DFT results

BeSO$_4$ (space group I-4, #82), -1.2% (001) biaxial strain / PBEsol / average electron effective mass: 0.61 m_0
Mg6CdIn (space group P-6m2) / SCAN / V/N: 21.4 Å³ per atom
cubic K$_2$SiF$_6$ / PBEsol (remark: without LO-TO splitting) / top zone-centre optical mode: 723 cm-1; vs expt.: highest zone-centre phonon 722 cm⁻¹ (cubic, powder, infrared and INS)
zinc-blende GaAs, +1.5% (001) biaxial strain / PBEsol (remark: doubtful) / average in-plane stress (tensile positive): 1.496 GPa
ZnTe (space group F-43m) / PET-OMAD-S (machine-learned potential) / Voigt–Reuss–Hill shear modulus: 23.45 GPa / Hill Young's modulus E$_H$: 60.69 GPa / C$_{11}$: 69.01 GPa / C$_{12}$: 39.19 GPa / C$_{44}$: 31.76 GPa / polycrystalline Poisson's ratio ν (Hill average): 0.294; vs expt.: shear modulus 23.5 GPa, Young's modulus 64 GPa (zincblende, isotropic polycrystal average), C11 71.1 GPa (B3, single crystal, 295 K), C12 40.7 GPa (cubic), C44 31.15 GPa (cubic, single crystal, 298 K), Poisson's ratio 0.3 (isotropic average of measured elastic constants)
AlNiIrTa (space group P4mm, #99) / PBEsol (remark: doubtful) / ω$_p$ ∥ c: 4.724 eV
α-Sn, P = 4 GPa / PBE / V/N: 33.5 Å³ per atom; vs expt.: Sn (Fd-3m) at ambient pressure: volume 34.19 Å³/atom (diffraction)
Sr$_4$SeS$_3$ (space group Pm-3m, #221) / PBEsol / birefringence Δn (n$_e$ − n$_o$): 0.000
AgTi (space group P-3m1, #164) / PW91 / E$_f$: 0.04 eV per atom; vs expt.: AgTi (P4/nmm): formation enthalpy -3.199 kJ/mol (powder, direct synthesis calorimetry)
rock-salt ScN, +1.5% (001) biaxial strain / PBEsol (remark: without LO-TO splitting) / top zone-centre optical mode: 333 cm-1; vs expt.: ScN (Fm-3m): highest zone-centre phonon 340.7 cm⁻¹ (film, spectroscopic ellipsometry)
AlBN$_2$ (space group R3m, #160), +3% (0001) biaxial strain / MS2 / average electron effective mass: 0.40 m_0
CdAs2O6 (space group P-31m), at 6 GPa / HSE06 / theoretical E$_g$: 4.01 eV
AlIn$_2$NP$_2$ (space group Imm2, #44) / PBEsol / lowest ω$_{opt}$(Γ) (< 0 if imaginary): 56.94 cm-1
AgTa$_2$ (space group P-3m1, #164) / PBEsol / incompressibility: 178 GPa
GaAlP2 (space group P3m1) / PBEsol / C$_{13}$: 41.11 GPa / C$_{33}$: 180.4 GPa / C$_{44}$: 38.53 GPa / polycrystalline Poisson's ratio ν (Hill average): 0.265 / empirically predicted hardness H$_V$: 7.210 GPa / aggregate compressional wave velocity V$_P$: 6.782 km s⁻¹
Rb$_2$Te (space group Fm-3m, #225), lattice parameters set to Rb$_2$Se values / r2SCAN / average electron effective mass: 0.31 m_0